DFT results

At the r2SCAN level, WAsBr (P-6m2) (at 4 GPa) shows a DOS within ~0.2 eV of E_F of 0.660 states/eV per atom.
According to PBE, CuCo2AuSn2 (P-3m1) has a DOS within ~0.2 eV of E_F of 0.735 states/eV per atom.
According to PBEsol, ErGa2 (P6/mmm) (remark: doubtful) has a DOS within ~0.2 eV of E_F of 1.838 states/eV per atom, an avg. Fermi velocity v_F of 1.621 10⁵ m/s and an electron spin polarization in an energy window around E_F of -74.46 %.
According to PBE, NiFe (C2/m) (+0.75% biaxial strain in the (100) plane) has a DOS within ~0.2 eV of E_F of 0.863 states/eV per atom, an avg. Fermi velocity v_F of 3.036 10⁵ m/s, an electron spin polarization in an energy window around E_F of -63.42 %, a largest local magnetic moment (spin contribution) of 2.654 Bohr magnetons, a ΔE vs. the undeformed cell of 1.354 meV atom⁻¹ and an average of the two in-plane principal stresses (tension taken as positive) of 2.727 GPa. Measurements on unstrained NiFe (alloy, Fm-3m) find an ordered moment of 2.6 μB (for Fe, neutron diffuse scattering).
According to PBEsol, L12 AgPt3 (Pm-3m) (-4.5% uniaxial strain along [001]) has a DOS within ~0.2 eV of E_F of 0.881 states/eV per atom, an avg. Fermi velocity v_F of 4.288 10⁵ m/s, a ΔE vs. the undeformed cell of 10.99 meV atom⁻¹ and a uniaxial tensile stress (negative in compression) of -4.599 GPa.
According to PBEsol, CuNiSb2 (P-3m1) has a DOS within ~0.2 eV of E_F of 0.397 states/eV per atom and an avg. Fermi velocity v_F of 7.027 10⁵ m/s.
At the LDA level, D023 ZrAl3 (I4/mmm) (+2% biaxial strain in the (001) plane) shows a DOS within ~0.2 eV of E_F of 0.290 states/eV per atom.
According to r2SCAN+rVV10, Ge2SiC (P-6m2) (remark: doubtful) has a DOS within ~0.2 eV of E_F of 0.151 states/eV per atom.
At the LDA (VWN) level, PtGeAs (F-43m) shows a DOS within ~0.2 eV of E_F of 0.450 states/eV per atom and an avg. Fermi velocity v_F of 7.841 10⁵ m/s.
According to WC, a sheet of LiGaSSe has a DOS within ~0.2 eV of E_F of 1.323 states/eV per atom.
At the optB86b-vdW level, Fe3Co3Pb2C2 (Pmmm) shows a DOS within ~0.2 eV of E_F of 0.837 states/eV per atom, an electron spin polarization in an energy window around E_F of -11.89 % and a largest local magnetic moment (spin contribution) of 1.115 Bohr magnetons.
According to LDA, MnFe2Co (P2/m) (+2% biaxial strain in the (001) plane, other dimensions held) has a DOS within ~0.2 eV of E_F of 1.467 states/eV per atom, an electron spin polarization in an energy window around E_F of 27.50 % and a largest local magnetic moment (spin contribution) of 2.240 Bohr magnetons.